At the RPBE level, inverse spinel magnesium indium sulfide [Imma, #74] shows an isotropic shear modulus of 25.3 GPa, an isotropic Young's modulus of 66.4 GPa and an isotropic Poisson's ratio of 0.314.

According to r²SCAN+rVV10, RTP (rubidium titanyl phosphate) has a volume of 13.8 Å³ per atom. Experimentally, it has a volume of 14.00 Å³/atom (diffraction).

At the B3LYP level, B2 YMg [Pm-3m] shows an elastic constant C33 of 57.6 GPa, an elastic constant C44 of 39.9 GPa and an elastic constant C66 of 39.9 GPa. In experiments on it, the C44 is 39 GPa.

At the HSEsol level, BaV2O5(SeO3) [Pnma, #62] shows a lattice constant a of 13.951 Å, a lattice constant b of 5.305 Å and a lattice constant c of 8.927 Å. As measured, it has a = 13.929, b = 5.379, c = 8.985 Å (296 K, diffraction, on the paper's own axes).

According to MS2, monoclinic MoO2 [P21/c] has an energy of formation of -1.97 eV per atom. When it is measured, the formation enthalpy is -139.5 kcal/mol (298 K).

According to BEEF-vdW, B2 ScAg [Pm-3m] has a lattice constant a of 3.459 Å. Experimentally, it has a = 3.412 Å (experimental lattice constant quoted from earlier work).

At the SCAN level, MnI2 (manganese iodide) [P-3m1, #164] (remark: in its own antiferromagnetic order) shows a net moment of 0.00 μB per atom.

At the r²SCANh level, FeGe(OH)6 [P1] shows an isotropic shear modulus of 52.5 GPa, an isotropic Young's modulus of 131 GPa and an isotropic Poisson's ratio of 0.244.

According to HSEsol, rock-salt TiC [Fm-3m] has a lattice constant a of 4.279 Å. As measured, it has a = 4.327 Å (NaCl type, 298 K).

At the r²SCAN-L level, Nb2AlC MAX phase [P63/mmc] shows a volume of 14.5 Å³ per atom.

According to DFT-HSE06, cubic perovskite rubidium cobalt fluoride (on the r2SCAN+U structure) (remark: on the structure from r²SCAN+U) has an electronic permittivity of 2.36. In experiments on it, the electronic permittivity is 2.18 (infrared reflectivity fit).

According to PBE+D3, akimotoite (magnesium metasilicate) [R-3, #148] has a volume of 8.8 Å³ per atom. In experiments on it, the volume is 8.75 Å³/atom (diffraction).

At the r²SCAN+rVV10 level, B11 TiAu shows a volume of 16.6 Å³ per atom. Measurements on TiAu (Pm-3m) find a volume of 17.23 Å³/atom (diffraction).

According to DFT-HSE06, TmAu3 [Pmmn, #59] has an energy of formation of -0.73 eV per atom.

According to PBE0, ZrPt [Cmcm] has a lattice constant a of 3.377 Å, a lattice constant b of 10.423 Å and a lattice constant c of 4.309 Å.

At the B3LYP level, LiNb3O8 (lithium triniobate) [P21/c, #14] shows a computed least direct gap of 5.00 eV. In experiments on LiNb3O8 (P21/c), the band gap is 3.71 eV (powder, diffuse reflectance).